| Crystal | Symmetry | System | Functional | Result | lab value |
|---|---|---|---|---|---|
| manganochromite (Cr₂MnO₄) | - | - | r2SCAN+U | minimum site-exchange energy of two unlike atoms 2.43 eV | - |
| Cd₂Hg | I4/mmm, tetragonal | - | r2SCAN+rVV10 | density 10.66 g/cc; energy above the convex hull of competing phases -2 meV atom⁻¹; cohesive energy 1.15 eV atom⁻¹; DOS(EF) 0.27 per eV per atom | - |
| Al₂CaO₄ | Cmcm, orthorhombic | - | DFT-r2SCAN | B0 199 GPa | - |
| Ba₄O₁₀Zr₃(001) surface | I4/mmm, tetragonal | - | r2SCAN+rVV10 | electron affinity (semilocal DFT) 0.43 eV; ionization potential (semilocal DFT) 4.16 eV | - |
| BeGa₁₆Mg₇Se₁₆Te₁₆ | C2, monoclinic | - | HSEsol | calculated VBM–CBM gap 2.27 eV | - |
| Cr₅CsS₈ | C2/m, monoclinic | - | DFT-HSE06 | calculated smallest direct band-gap energy Eg,dir 2.07 eV | - |
| alpha-As₂BaZn₂ | - | - | DFT-HSE06 | calculated smallest direct band-gap energy Eg,dir 0.76 eV; calculated Eg^SOC 0.70 eV | As2BaZn2 (tetragonal ThCr2Si2-type (beta), I4/mmm): band gap 0.23 eV (ceramic, four-probe dc conductivity) |
| pyrochlore Lu₂O₇Ti₂ | Fd3̄m, cubic | - | DFT-HSE06 | calculated smallest direct band-gap energy Eg,dir 4.39 eV; calculated Eg^SOC 4.34 eV | - |
| Hf3SnO8 | P-1 | (11-2) surface | DFT-r2SCAN | specific surface energy 1.27 J/m² | - |
| Mn₃Pt₇ | C2/m, monoclinic | - | DFT-r2SCAN | atomic volume 15.0 Å^3/atom | - |
| FZn₁₂Zr₁₂ | F4̄3m, cubic | treated as non-magnetic | DFT-r2SCAN | enthalpy of formation -0.46 eV atom⁻¹ | - |
| Y2MnFeO6 | P21/c | - | r2SCAN+U | density 5.64 g/cc; energy above the convex hull of competing phases 8 meV atom⁻¹ | - |
| GeAs2Se4 | R-3m | - | DFT-HSE06 | calculated smallest direct band-gap energy Eg,dir 0.85 eV; calculated Eg^SOC 0.77 eV | - |
| AgBS2 | I-42d | (110) surface | DFT-r2SCAN | ionization potential (IP) 5.88 eV | - |
| β-N₄Si₃ | - | - | DFT-r2SCAN | net magnetic moment μ 0.00 μ_B/atom | - |
| Ta5NbC6 | C2/m | dilute Bi solute | DFT-r2SCAN | solution energy of Bi 6.34 eV; enthalpy of dissolution per Bi atom at saturation 6.34 eV; Bi solute misfit volume ΔV 9.6 Å³ | - |